Calculated properties

When Cu2O (Pn-3m) is measured, the band gap is 2.1 eV (298 K). According to HSE03, Cu2O [Pn-3m] has a computed band gap Eg of 1.66 eV.
At the HSE06@PBE level, a sheet of ordered In0.5Ga0.5Se [No. 186] (thickness 1 layer) shows a computed band gap Eg of 2.35 eV.
According to r2SCAN+SOC, the (010) facet of CaPtGa [No. 62] (4.4 Å thick film) has a computed band gap Eg of 0.00 eV.
In experiments on bulk ZrO2 (P21/c), the band gap is 5.5 eV. According to r2SCAN, the (010) facet of monoclinic zirconium(IV) oxide (7.8 Å thick film) has a computed band gap Eg of 2.54 eV.
As measured, bulk Ge2SSe (alloy, Pnma) has a band gap of 1.38 eV (polarised absorption and photoreflectance). According to HSE06@PBE, a sheet of Ge2SSe [P21/m] (1 layer) has a computed band gap Eg of 2.14 eV.
Experimentally, bulk HfSiO4 (amorphous) has a band gap of 6.0 eV. At the PBEsol level, the (010) surface of HfSiO4 [Cmmm] (6.5 Å film) shows a computed band gap Eg of 2.12 eV.
According to PBEsol+U, Ba2TiNbO6 [No. 123] has a computed band gap Eg of 0.00 eV.
Measurements on FeSi (P213) find a band gap of 0.06 eV (ε, B20). According to HSE06, epsilon-iron monosilicide [No. 198] (remark: doubtful: the step to a band edge, which was taken from another method's bands, may not hold here) has a computed band gap Eg of 1.43 eV.
Measurements on bulk PtS (P42/mmc) find a band gap of 0.64 eV (thermal gap). According to WC, the (101) facet of cooperite (platinous sulfide) (6.0 Å thick film) has a computed band gap Eg of 0.00 eV.
Experimentally, ZnAl2Se4 (I-4) has a band gap of 3.52 eV (at 13 K, by optical spectroscopy, on a single crystal). At the PBEsol level, defect chalcopyrite zinc aluminum selenide shows a computed band gap Eg of 2.19 eV.
In experiments on V3As (Pm-3n), the band gap is 0 eV (A15, a metal, no gap). At the PBE level, A15 V3As [No. 223] shows a computed band gap Eg of 0.00 eV.
In the lab, bulk CdI2 (phase not stated) shows a band gap of 3.1 eV (bulk). At the HSE06 level, a sheet of 6H-cadmium diiodide [No. 164] (4 layers thick) shows a computed band gap Eg of 3.17 eV.